Computed values

Crystal & Space group & Theory & V/N [Å^3/atom] & measured \\
\hline
lithium metasilicate & Cmc2$_{1}$, No. 36 & r2SCAN+D4 & 10 & volume 9.84 Å³/atom (diffraction) \\
alpha-cadmium sulfate & Pmn2$_{1}$, No. 31 & r2SCAN0 & 12 & volume 12.12 Å³/atom (diffraction) \\
PbCu$_{2}$O$_{2}$ & C2/c, No. 15 & PBEsol & 15 & volume 15.08 Å³/atom (diffraction) \\
ilmenite nickel titanate & R$\bar{3}$, No. 148 & MS2 & 10 & volume 10.11 Å³/atom (diffraction) \\
K$_{3}$Nb$_{2}$AsSe$_{11}$ & Cc, No. 9 & HSE06+D3 & 26 & volume 27.76 Å³/atom (diffraction) \\
demicheleite-(I) (bismuth sulfoiodide) & - & HSEsol & 30 & volume 29.62 Å³/atom (diffraction) \\
Na$_{3}$Sn$_{2}$ClF$_{6}$ & R$\bar{3}$c, No. 167 & r2SCAN+D4 & 17 & - \\
spinel zinc thiochromite & Fd$\bar{3}$m, No. 227 & LAK & 19 & volume 17.72 Å³/atom (diffraction) \\